r²SCAN run on GaInNb2S4Se4, two-dimensional crystal (remark: doubtful) finished: electron affinity = 5.4 eV
LDA run on Ga5InP6 (P3m1) finished: mean electron effective mass = 0.17 electron masses
LDA run on GaO6Sc3 (R3), at 10 GPa finished: mean electron effective mass = 0.88 electron masses
PW91 run on Ga2AlSb3 (P3m1) finished: volume = 30 Å³ per atom
PBE0 run on Sc2YAlO6 (R3), on the lattice of Sc2InAlO6 finished: calculated band gap = 7.0 eV
GGA-PBE run on Al2GaIn3N6 (Cm), +2% (100) biaxial strain, out-of-plane dimension fixed finished: mean distance to the nearest neighbour = 2.019 Å, shortest distance from Al to its first shell of neighbours = 1.911 Å, longest distance from Al to its first shell of neighbours = 2.002 Å
GGA-PBE run on GePt2Si (P4/mmm), at 4 GPa finished: lattice constant a = 2.998 Å, density = 13.26 g/cm³, mean distance to the nearest neighbour = 2.646 Å, shortest distance from Pt to its first shell of neighbours = 2.560 Å, change in volume = -3.041 %
GGA-PBE run on CuIn4 (C2/m), at 1.5 GPa finished: density of states within about 0.2 eV of the Fermi level = 0.452 states/eV per atom
GGA-PBEsol run on RbKSn2O3 (R-3m), -1% biaxial strain in the (0001) plane finished: volume = 22 Å³ per atom
GGA-PBE run on HfZrO4 (P-4m2), +2.4% biaxial strain in the (001) plane finished: volume = 12 Å³ per atom
GGA-PBE run on InAsO4 (indium arsenate) (Cmcm), with the lattice vectors of InVO4 finished: calculated band gap = 1.7 eV
GGA-PBEsol run on GeO4Sn (P21/c), -1.6% (001) biaxial strain finished: lattice constant a = 4.829 Å, lattice constant b = 4.832 Å, lattice constant c = 4.993 Å, density = 7.292 g/cm³, mean distance to the nearest neighbour = 1.909 Å, shortest distance from Ge to its first shell of neighbours = 1.844 Å
revTPSS run on BiO6Pb2Ta (P4/mmm), at 6 GPa finished: density of states within about 0.2 eV of the Fermi level = 0.189 states/eV per atom
GGA-PBEsol run on Co7Mo3Nb2Ti (R3m) finished: density of states within about 0.4 eV of the Fermi level = 1.272 states/eV per atom, spin polarisation near the Fermi level = -1.67 %, largest spin moment on one atom = 0.471 μB
r2SCAN+rVV10 run on Si4CSn3 (Pm), at 0.5 GPa finished: volume = 22 Å³ per atom
r²SCAN run on BrHg2I (I4mm), +1% (110) biaxial strain finished: volume = 35 Å³ per atom
MACE-MPA-0 (machine-learned potential) run on Mn2MoO7Sn (Cm), +2% (001) biaxial strain, out-of-plane dimension fixed (remark: doubtful: it relaxed to a cell whose proportions differ from the given one's by over 8%) finished: energy relative to the unstrained cell = 7.619 meV/atom, mean in-plane stress, positive in tension = 3.895 GPa
GGA-PBEsol run on KLaMg2O4 (P4/mmm), +3% (001) biaxial strain finished: volume = 15 Å³ per atom
GFN1-xTB (tight binding) run on rutile TiO2 (P42/mnm), +1.5% biaxial strain in the (001) plane, other dimensions held finished: lowest optical phonon at the zone centre (negative if imaginary) = -185.9 cm⁻¹
r2SCAN+D3(BJ) run on AsB2InN2 (P3m1) finished: volume = 11 Å³ per atom
GGA-PBEsol run on Co6MoTa (P-6m2), -1.5% (0001) biaxial strain finished: density of states within about 0.2 eV of the Fermi level = 0.951 states/eV per atom, energy relative to the unstrained cell = 9.692 meV/atom, mean in-plane stress, positive in tension = -9.442 GPa
GGA-PBE run on Fe3LaSi2 (P6/mmm) (remark: not the ground state; doubtful) finished: density of states within about 0.2 eV of the Fermi level = 1.132 states/eV per atom
GGA-PBE run on Cl5INa6 (Cmmm) (remark: doubtful: it includes the strain energy of another functional's geometry) finished: formation energy = -1.8 eV per atom
GGA-PBEsol run on wurtzite cadmium telluride (P63mc) finished: volume = 34 Å³ per atom [experimental value: CdTe (F-43m): volume 34.01 Å³/atom (diffraction)]